Ti2V3C4 (space group C2/m), at 4 GPa; DFT-PBEsol (remark: without LO-TO splitting); top optical phonon: 762 cm⁻¹
Al1 P1 S2 Se2 (space group C2); DFT-PBEsol (remark: without LO-TO splitting); top optical phonon: 526 cm⁻¹
TiWNbC3 (space group P3m1); DFT (r2SCAN) (remark: without LO-TO splitting); top optical phonon: 670 cm⁻¹
Al4 Cu5 Ta1 (space group P4/mmm); HSEsol (remark: without LO-TO splitting); top optical phonon: 309 cm⁻¹
GdSnAl3 (space group I4mm), on the lattice of GdGaAl3; DFT-PBEsol (remark: without LO-TO splitting); top optical phonon: 422 cm⁻¹
Ni1 Pd1 Sn1 (space group P4/nmm); PET-OMat-S (machine-learned potential) (remark: without LO-TO splitting); top optical phonon: 231 cm⁻¹
Al4PAs3 (space group R3m), at 2 GPa; DFT (r2SCAN) (remark: without LO-TO splitting); top optical phonon: 453 cm⁻¹
Ag1 La1 O1 (space group P4/nmm); hybrid DFT (HSE06) (remark: without LO-TO splitting); top optical phonon: 443 cm⁻¹
RbClF (space group I4/mmm); DFT-PBEsol (remark: without LO-TO splitting); top optical phonon: 424 cm⁻¹
Se4 Si3 (space group Pbam), uniaxial [010] strain of -0.8%; DFT (r2SCAN) (remark: without LO-TO splitting); top optical phonon: 383 cm⁻¹
O8 Sn1 Zr3 (space group P-43m); DFT (LDA) (remark: without LO-TO splitting); top optical phonon: 709 cm⁻¹
Pd1 Si1 Sn2 Sr1 (space group I4mm); PET-OMat-S (machine-learned potential) (remark: without LO-TO splitting); top optical phonon: 312 cm⁻¹
OsPt5 (space group Cmmm); hybrid DFT (HSE06) (remark: without LO-TO splitting); top optical phonon: 194 cm⁻¹
InAl2AsSb2 (space group P3m1); hybrid DFT (HSE06) (remark: without LO-TO splitting); top optical phonon: 334 cm⁻¹
N1 Ta1 Zr3 (space group Pm-3m); DFT (r2SCAN) (remark: without LO-TO splitting); top optical phonon: 510 cm⁻¹
As3 Hg1 Mg1 P1 Sn2 (space group P1), (001)-plane biaxial strain: +2.25%; vdW-DF2 (remark: without LO-TO splitting); top optical phonon: 295 cm⁻¹
Bi1 In2 P1 (space group R3m); DFT-PBEsol (remark: without LO-TO splitting); top optical phonon: 300 cm⁻¹
B2 Co1 Mn3 (space group Fmm2); MACE-MPA-0 (machine-learned potential) (remark: without LO-TO splitting); top optical phonon: 468 cm⁻¹
Rb2TeO3 (space group P321), on the lattice of Cs2TeO3; DFT (r2SCAN) (remark: without LO-TO splitting); top optical phonon: 750 cm⁻¹
BaCaNi (space group P21/m); hybrid DFT (HSE06) (remark: without LO-TO splitting); top optical phonon: 177 cm⁻¹
Ga3 Gd1 O6 (space group R3), uniaxial [0001] strain of +1.2%; DFT (r2SCAN) (remark: without LO-TO splitting); top optical phonon: 689 cm⁻¹
Ni2 Pt1 Si4 (space group R-3m), 9 GPa; DFT (r2SCAN) (remark: without LO-TO splitting); top optical phonon: 418 cm⁻¹
Ag1 Ge1 Rh1 S4 (space group Imma); PET-OMAD-S (machine-learned potential) (remark: without LO-TO splitting); top optical phonon: 406 cm⁻¹
Au4 In1 Sc1 (space group Cmmm); PET-OMat-S (machine-learned potential) (remark: without LO-TO splitting); top optical phonon: 204 cm⁻¹
Co3 Ni2 (space group R-3m); DFT-PBEsol (remark: without LO-TO splitting); top optical phonon: 294 cm⁻¹
AgBiF4 (space group P4/mmm); DFT-PBEsol (remark: without LO-TO splitting); top optical phonon: 362 cm⁻¹
Al1 As5 Ga1 In3 (space group R3m); DFT (r2SCAN) (remark: without LO-TO splitting); top optical phonon: 363 cm⁻¹
cubic Cu3N, (110)-plane biaxial strain: +1.6%; PBEsol+U (remark: without LO-TO splitting); top optical phonon: 690 cm⁻¹ [measured: Cu3N (cubic anti-ReO3, Pm-3m): highest zone-centre phonon 629.1 cm⁻¹ (film, FTIR reflectivity and transmissivity)]
Au1 Cu4 Hf1 (space group F-43m); hybrid DFT (HSE06) (remark: without LO-TO splitting); top optical phonon: 326 cm⁻¹
Rb4HCl2Br (space group P2/m), +1% uniaxial strain along [100], other dimensions held; PET-OMAD-S (machine-learned potential) (remark: without LO-TO splitting); top optical phonon: 451 cm⁻¹
C1 Ge6 Sn1 (space group P3m1), uniaxial [0001] strain of +1.5%; MACE-MPA-0 (machine-learned potential) (remark: without LO-TO splitting); top optical phonon: 428 cm⁻¹
Ge1 P1 Te3 (space group R-3), (0001)-plane biaxial strain: -1.5%; PET-OMAD-S+D3(BJ) (machine-learned potential) (remark: without LO-TO splitting); top optical phonon: 287 cm⁻¹